Calculated properties

According to r2SCAN meta-GGA, neutral V$_{Pt}$ (next to 6 Au and 6 Pt) in Pt$_5$Au$_4$ intermetallic (I4/mmm, tetragonal) (27-atom host supercell) has a density of states N(E) averaged over approximately E$_F$ ± 0.4 eV of 0.927 states/eV per atom. According to r2SCAN meta-GGA, rubidium antimonide (RbSb) (P2$_1$2$_1$2$_1$, orthorhombic) has a formation energy of -0.58 eV atom⁻¹. As measured, it has a formation enthalpy of -0.5182 eV/atom (298.15 K, National Bureau of Standards selected value). At the DFT (PBEsol) level, neutral V$_{Cu}$ in magnesium palladium copper oxide (MgPdCuO$_4$) (Imma, orthorhombic) (vs. pure elements, 28 atoms/cell) shows a defect formation enthalpy ΔH$_f$ of 1.72 eV. According to WC, A15 W$_3$Si (Pm-3n, cubic) has a formation energy of -0.08 eV atom⁻¹. At the DFT (PBEsol) level, W$_{Mo}$ (next to 3 Co, 6 Mo and 3 Ru) in MoRu$_5$Co intermetallic (P3m1, trigonal) (with 16.7% tungsten) shows a density of states N(E) averaged over approximately E$_F$ ± 0.4 eV of 0.971 states/eV per atom, a spin polarization near E$_F$ of -0.36 % and a largest local spin magnetic moment μ$_{spin}$ of 1.151 μB. According to HSE06 hybrid DFT, Cl$_{O}$ in inverse spinel Fe$_3$O$_4$ (1-in-16 replacement) has a density of states N(E) averaged over approximately E$_F$ ± 0.4 eV of 0.124 states/eV per atom, a spin polarization near E$_F$ of -100 %, a total spin magnetic moment of the cell of 55 μB and a largest local spin magnetic moment μ$_{spin}$ of 4.182 μB. According to DFT (PBEsol), neutral V$_{Si}$ (site 2 of 4) in Ge3 Si2 Sn2 (P1, triclinic) (42-atom host supercell) has an average outward movement of the atoms coordinating the defect site of -0.443 Å and a largest atomic shift in the host crystal of 0.495 Å. According to r2SCAN+rVV10, the (001) facet of titanium vanadium silicide (TiVSi$_4$) (C2/m, monoclinic) (21.2-Å-thick slab) has a computed E$_{gap}$ of 0.00 eV. According to PBEsol+SOC, Cs$_{Rb}$ in perovskite RbUO$_3$ (1-in-7 replacement) (remark: doubtful: the moment doesn't fit the electron count, so bands are partly filled on this k-mesh) has a total spin magnetic moment of the cell of 5.278 μB, a largest local spin magnetic moment μ$_{spin}$ of 0.812 μB and a largest orbital moment magnitude on any atom of 0.932 μB. According to rVV10, neutral S$_{i}$ in tantalum niobium molybdenum sulfide (TaNbMo$_2$S$_8$) (Pmm2, orthorhombic) (24-atom host supercell) has a largest atomic shift in the host crystal of 1.779 Å. At the PBEsol+SOC level, Cu$_{Au}$ in hafnium gold nitride (HfAuN) (R-3m, rhombohedral) (1-in-8 replacement) shows an energy of substitution of 0.91 eV. According to optPBE-vdW, a neutral Al-on-Ti antisite in Ti2AlC (R-3m) (28-atom cell) has a density of states N(E) averaged over approximately E$_F$ ± 0.4 eV of 0.459 states/eV per atom. At the r2SCAN+rVV10 level, indium gallium aluminum arsenide (InGa$_5$Al$_2$As$_8$) (C2, monoclinic) shows a formation energy of -0.46 eV atom⁻¹. At the optPBE-vdW level, the (110) facet of V$_4$Ru$_3$Co intermetallic (P4/mmm, tetragonal) (10.5-Å-thick slab) shows an electron work function of 4.82 eV. According to HSE06 hybrid DFT, WSi7C8 (Pm) has a density of states N(E) averaged over approximately E$_F$ ± 0.4 eV of 0.070 states/eV per atom. At the rev-vdW-DF2 level, lead zinc selenide (PbZnSe$_2$) (P6$_3$mc, hexagonal) shows a volume of 27.4 Å³ per atom. According to HSE06+D3, a 2D form of lithium scandium iodide (LiScI$_4$) (C2/m, monoclinic) (1 monolayer) has an ionisation energy of 6.77 eV. According to rev-vdW-DF2, Sr$_{Na}$ in elpasolite Cs$_2$NaYbCl$_6$ (1-in-4 replacement) has a density of states N(E) averaged over approximately E$_F$ ± 0.4 eV of 0.402 states/eV per atom. At the HSE06 hybrid DFT level, a film with its surfaces parallel to the (110) planes of HfTiMnRh intermetallic (~9 Å thick, outermost Mn replaced by Co) shows a computed E$_{gap}$ of 0.00 eV. At the r2SCAN meta-GGA level, HfNiAl (P-62m) shows a lattice parameter a of 6.835 Å, a c lattice constant of 3.416 Å, a density ρ of 9.521 g/cm^3, an avg. NN distance r$_{NN}$ of 2.548 Å and a shortest nearest-neighbor distance of 2.415 Å. According to MN15, W$_{V}$ in Al2 B2 O7 V1 (R32, rhombohedral) (1-in-4 replacement) has a computed energy gap between occupied and unoccupied states of 3.009 eV, a total spin magnetic moment of the cell of 11 μB and a largest local spin magnetic moment μ$_{spin}$ of 2.617 μB. At the HSE12s level, the (001) facet of MgLa$_2$ intermetallic (Cmcm, orthorhombic) (11.4-Å-thick slab) (remark: doubtful: the cells may differ in a second way, such as a distortion that only some of them made, so their differences needn't come from the stated change) shows an electron work function of 3.14 eV. According to r2SCAN+rVV10, a sheet of PbFAt (P4/nmm) (2 layers) has an ionisation energy of 6.19 eV. According to v2-sregTM, neutral V$_{La}$ (next to 4 La and 12 Ni) in La$_3$Ni$_8$Au intermetallic (Cm, monoclinic) (36-atom host supercell) has a density of states N(E) averaged over approximately E$_F$ ± 0.4 eV of 0.845 states/eV per atom.